PaCoC2 (P4/nmm) was studied in r2SCAN meta-GGA, where its volume per atom equals 11.4 Å³/atom.
Within GGA-PBEsol, B1 Mo4 P3 (P63/mmc, no. 194) is found to have a bulk modulus B of 242 GPa.
Hg1 In1 Sb1 Te1 (R3m, no. 160) (temperature: 300) was studied in Boltzmann equation in PET-MAD, on a structure that the potential relaxed and DFT didn't, where its ratio of coherences' conductivity κC to total lattice thermal conductivity at 300 K (Boltzmann equation, machine-learned force field) equals 3.24 %, its Γ_4ph/Γ_total of heat-carrying modes (300 K, BTE, ML potential) equals 35.2 %, its MLIP-BTE mean free path Λ50 at 50% thermal conductivity accumulation at 300 K equals 25.9 nm, its κph(300 K) along a from Boltzmann transport with a machine-learned force field equals 1.91 W/m·K, its b-axis lattice thermal conductivity at 300 K (machine-learned interatomic potential, phonon BTE) equals 1.91 W/m·K and its lattice thermal conductivity κL in the c direction at 300 K from the phonon BTE with a machine learning interatomic potential equals 1.58 W/m·K.
Within r2SCAN meta-GGA, Na12Sr2Ca(CN2)9 (P-3m1) is found to have an εs of 8.0.
the Ge1 S2 (001) surface (P-4m2, no. 115) was studied in r²SCAN+rVV10, where its IP equals 5.92 eV.
Sr3Al2O6 (strontium aluminum oxide) (P21212, no. 18) was studied in HSE06 hybrid DFT, where its calculated smallest direct band-gap energy Eg,dir equals 5.32 eV, its mass per unit volume equals 4.07 g/cm^3 and its decomposition energy (negative if stable) equals 4 meV/atom. Measurements on Sr3Al2O6 (Pa-3) find a band gap of 6.3 eV.
Within r2SCAN meta-GGA, As3 Mg2 P1 Si2 (C2, no. 5) (remark: without LO-TO splitting) is found to have a top zone-centre optical mode of 452 cm⁻¹.
Within HSE06 hybrid DFT, Rb2GaAlSn4 intermetallic (P21, no. 4) is found to have a calculated smallest direct band-gap energy Eg,dir of 1.10 eV.
Within GGA-PBEsol, the (100) surface of Ba2HfNbO6 (Fm-3m) is found to have a γ_surf of 1.19 J m⁻².
TaNiGa intermetallic (Cmcm, no. 63) was studied in r2SCAN meta-GGA, where its net magnetic moment μ equals 0.21 Bohr magnetons per atom.
B1 Cu1 O2 (I-42d, no. 122) was studied in r²SCAN+U, where its mass per unit volume equals 5.48 g/cm^3 and its decomposition energy (negative if stable) equals 155 meV/atom.
Within r2SCAN meta-GGA, the B2 N3 Ni2 Sm3 (001) surface (I4/mmm, no. 139) (no spin) is found to have a γ_surf of 1.09 J m⁻².
Within r²SCAN+U, with HSE06's ε∞, orthorhombic SrCuO2 is found to have an εs of 10.7.
ZnBeTe2 (zinc beryllium telluride) (P3m1, no. 156) was studied in r2SCAN meta-GGA, where its mass per unit volume equals 5.34 g/cm^3, its decomposition energy (negative if stable) equals 29 meV/atom and its cohesive energy per atom equals 2.94 eV per atom.
Within phonons at Γ and the response to a field (r²SCAN), Cd1 Cu1 Hg1 In1 Te4 (I-4, no. 82) (temperature: 600, bands: hse06, carriers: holes, doping: 19) is found to have a static dielectric constant used in AMSET of 16.0 and an effective phonon energy for polar optical scattering of 13 meV.
Al1 B2 O6 Sc1 (R-3, no. 148) was studied in DD-r²SCANH, where its calculated bandgap energy equals 8.13 eV.
Within r2SCAN meta-GGA, ZnAs2 (zinc arsenide) (C2/c, no. 15) is found to have a formation energy of -0.20 eV per atom. As measured, ZnAs2 (P21/c) has a formation enthalpy of -7.6 kcal/mol (298 K).
CdI (cadmium iodide) (R-3m, no. 166) was studied in r²SCAN+rVV10, where its bulk modulus B equals 16 GPa.
KTaTe3 (potassium tantalum telluride) (Pnma, no. 62) was studied in r2SCAN meta-GGA, where its net magnetic moment μ equals 0.00 Bohr magnetons per atom.
Within r²SCAN+rVV10, rocksalt LaP (Fm-3m, no. 225) is found to have a net magnetic moment μ of 0.00 Bohr magnetons per atom.
S1 Se1 Si1 (P3221, no. 154) was studied in r2SCAN meta-GGA, where its volume per atom equals 40.0 Å³/atom.
Within r2SCAN meta-GGA, Bi1 O6 Sc1 Te1 (P212121, no. 19) (temperature: 300) is found to have a largest eigenvalue of κ_lat (r2SCAN, phonon BTE, T = 300 K) of 2.73 W/m·K, an isotope-pure κph at T = 300 K, averaged over directions (BTE, r2SCAN) of 2.47 W/m·K, a r2SCAN BTE 4ph share of heat-carrying phonon scattering at T = 300 K of 4.3 %, a cutoff MFP giving half of the total lattice thermal conductivity at 300 K by the BTE with the r2SCAN meta-GGA of 31.4 nm, a κ_lat along the a axis at 300 K from the phonon Boltzmann equation in r2SCAN of 2.73 W/m·K and a b-axis lattice thermal conductivity at 300 K from the Boltzmann transport equation with r2SCAN of 2.33 W/m·K.
LaMgVO5 (lanthanum magnesium vanadium oxide) (P21/c, no. 14) was studied in r²SCAN+U, where its volume per atom equals 14.2 Å³/atom.
Within r²SCAN+U, Rh3VO6 (rhodium vanadium oxide) (R3, no. 146) is found to have a mass per unit volume of 7.23 g/cm^3 and a decomposition energy (negative if stable) of 41 meV/atom.
Cs2K2O (cesium potassium oxide) (Cmcm, no. 63) (wavelength: 633, thickness: 10) was studied in r2SCAN meta-GGA, where its color coordinate a* equals 7, its b* color value (+ yellow, − blue) equals 27, its CIELAB chroma C*ab equals 28, its integrated solar absorptance A_sol of an optically flat surface equals 66 %, its light transmittance τv of a layer of thickness 10 nm under daylight illumination equals 83 % and its width of the hyperbolic energy window equals 0.00 eV.
CaHfO3 (calcium hafnium oxide) (Cmcm, no. 63) was studied in r2SCAN meta-GGA, where its bulk modulus B equals 153 GPa.
Cs2Hg2ZnTe4 (cesium mercury zinc telluride) (Ibam, no. 72) was studied in r²SCAN+rVV10, where its volume per atom equals 36.6 Å³/atom.
Within r²SCAN+rVV10, BiCuTe2 (bismuth copper telluride) (Pnma, no. 62) is found to have a mass per unit volume of 7.38 g/cm^3, a decomposition energy (negative if stable) of 50 meV/atom and a cohesive energy per atom of 3.06 eV per atom.
ZrCuBi intermetallic (P4/nmm, no. 129) was studied in rev-vdW-DF2, where its net magnetic moment μ equals 0.00 Bohr magnetons per atom.
LuCrO3 (lutetium chromium oxide) (Pnma, no. 62) was studied in r²SCAN+U, where its largest atomic magnetic moment equals 2.38 μB, its net magnetization equals 0.00 T and its ferromagnetic stabilization energy relative to the lowest competing magnetic order equals -18 meV per magnetic atom. In the lab, LuCrO3 (Pnma) shows an ordered moment of 2.76 μB (for Cr, at 1.5 K, by neutron diffraction, on a powder).
Ca3WN3 (calcium tungsten nitride) (Cmcm, no. 63) was studied in r2SCAN meta-GGA, where its √⟨v_F²⟩ equals 2.36 10⁵ m/s, its intraband plasma frequency for a-axis polarisation equals 1.40 eV, its Drude plasma frequency for E ∥ b equals 1.21 eV and its ωp,c equals 2.42 eV.
Within r²SCAN+rVV10, the Pb1 Sb2 Te4 (0001) surface (R-3m, no. 166) is found to have an IP of 5.28 eV.